La₃CrAl₃Ge₂ [P6̄2m] was studied in r2SCAN+rVV10, where its net magnetic moment equals 0.32 μB/atom.
Within AM05, Tl₃SeF (010) [P2₁/m] (film 6.3 angstroms in thickness) is found to have an electron affinity of 3.01 eV.
Within DFT-HSE06, a neutral O-site vacancy (site 1 of 6) in MgSc₂VO₆ [P1] (30 atoms per supercell, pure elements as reference) is found to have a formation energy of 4.60 eV.
Experiment gives LaVO3 (Pnma) an ordered moment of 1.3 μB (distorted perovskite, for V, neutron scattering). Within DFT-HSE06, orthorhombic LaVO₃ (remark: not the ground state) is found to have a largest spin moment on one atom of 1.514 μB.
Within DFT-HSE06, P substituting for Sb (site 3 of 4) in In3GaAl2Sb6 [Pmm2] (1 in 24) is found to have a calculated widest gap near the Fermi level of 0.864 eV and a calculated gap between filled and empty levels of 0.864 eV.
Within SOGGA, a neutral Ca antisite on the Ni site (site 2 of 4) in Ca₃YNi₈ [Cm] (36-site supercell) is found to have a density of states within about 0.4 eV of the Fermi level of 0.798 states/eV per atom.
GeSi₁₁C₂ [R3m] was studied in DFT-HSE06, where its density of states within about 0.4 eV of the Fermi level equals 0.034 states/eV per atom.
CeIr₂Ge₂ [P4/nmm] was studied in DFT-r2SCAN, where its density of states within about 0.2 eV of the Fermi level equals 0.618 states/eV per atom, its spin polarisation near the Fermi level equals 36.37 % and its largest spin moment on one atom equals 0.752 μB.
The (100) surface of MnCo4Ni4 [I4/mmm] (11.1 Å film) was studied in DFT-PBEsol, where its net magnetic moment equals 1.35 μB/atom.
A neutral P-site vacancy (site 1 of 4) in InAl₆P₄As₃ [R3m] (42-site supercell) was studied in DFT-r2SCAN, where its mean outward shift of the defect site's first shell of neighbours equals -0.142 Å and its largest shift of a host atom equals 0.494 Å.
Within DFT-PBEsol, TlMnVCl6 [P312] is found to have a density of states within about 0.4 eV of the Fermi level of 0.461 states/eV per atom, a spin polarisation near the Fermi level of 100 % and a largest spin moment on one atom of 4.340 μB.
Hf₂VC₃ (001) [I4/mmm] (film 13.3 angstroms in thickness) was studied in r2SCAN+SOC, where its surface energy equals 1.63 J/m2.
Ba₃Se₂Po (112̄0) [P3̄m1] (film 9.5 angstroms in thickness) was studied in HISS+SOC, where its calculated smallest direct gap equals 2.120 eV.
Ti substituting for Hf (15-fold site) in Hf2Ni12P7 [P-6] (1 in 4) was studied in DFT-HSE06, where its density of states within about 0.4 eV of the Fermi level equals 0.267 states/eV per atom.
Within r2SCAN-L, a neutral Al-site vacancy (next to 8 Al and 4 Cu) in TaCuAl₆ [P4/mmm] (32-site supercell) is found to have a density of states within about 0.4 eV of the Fermi level of 0.476 states/eV per atom.
A C-on-P substitution in Ba₂ScP₂ [C2/c] (1 out of 12) was studied in DFT-r2SCAN, where its substitution energy equals 3.20 eV.
A Ge-on-Sb substitution in Ti₂PSb [P6₃/mmc] (1 out of 8) was studied in r2SCAN+SOC, where its density of states within about 0.4 eV of the Fermi level equals 0.493 states/eV per atom.
A Hf-on-Ti substitution (next to 4 Ga and 8 Ti) in Ti₂Ga [Cmcm] (1 out of 24) was studied in DFT-r2SCAN, where its substitution energy equals 0.50 eV.
MgCuAgZn₆ [Cm] was studied in PET-OMat-S (machine-learned potential), where its bulk modulus equals 73 GPa.
A Pt-on-Ge substitution in Hf₃Ge₂ [P4/mbm] (1 out of 12) was studied in optB88-vdW, where its density of states within about 0.4 eV of the Fermi level equals 0.714 states/eV per atom.
Within r2SCAN+SOC, YScPd (101̄0) [P6̄2m] (film 12.2 angstroms in thickness) (remark: doubtful: it includes the strain energy of another functional's geometry) is found to have a surface energy of 1.27 J/m2.
Within DFT-PBEsol, Pd₅Au (010) [C2/m] (film 12.4 angstroms in thickness) is found to have a surface energy of 1.96 J/m2.
Within DFT-r2SCAN, Pb₃Sn₂S₂Se₃ (112̄0) [R3m] (film 6.3 angstroms in thickness) (remark: doubtful: the cells may differ in a second way, such as a distortion that only some of them made, so their differences needn't come from the stated change) is found to have an ionization energy of 4.46 eV.
Within DFT-r2SCAN, In₃AsSb₂ (100) [Cmc2₁] (film 8.7 angstroms in thickness) is found to have a density of states within about 0.2 eV of the Fermi level of 0.278 states/eV per atom.